formula; space group; observed; theory; remark; formation energy [eV/atom]
rhombohedral ordered Sr₀.₅Ca₀.₅S₀.₅Te₀.₅; R3m, rhombohedral; -; GGA-PBE; -; -1.88
Ti2Fe3Ga; P63/mmc; -; GGA-PBE; doubtful; -0.38
monoclinic NbTaO₅; Cm, monoclinic; -; GGA-PBE; -; -2.71
orthorhombic PbRb₂O₃; Cmcm, orthorhombic; -; GGA-PBEsol; -; -1.24
HfRuTi2O8; C2/m; -; TPSS; doubtful: it includes the strain energy of another functional's geometry; -2.60
SiGeO4; I-4m2; -; GGA-PBEsol; -; -2.17
Ga2AlN3; R3; -; r²SCAN; -; -0.98
rhombohedral Pt₂Al₃; R3̄m, rhombohedral; Pt2Al3 (P-3m1): formation enthalpy = -475 kJ/mol (quoted from the de Boer and Pretorius compilations); GGA-PBE; -; -0.39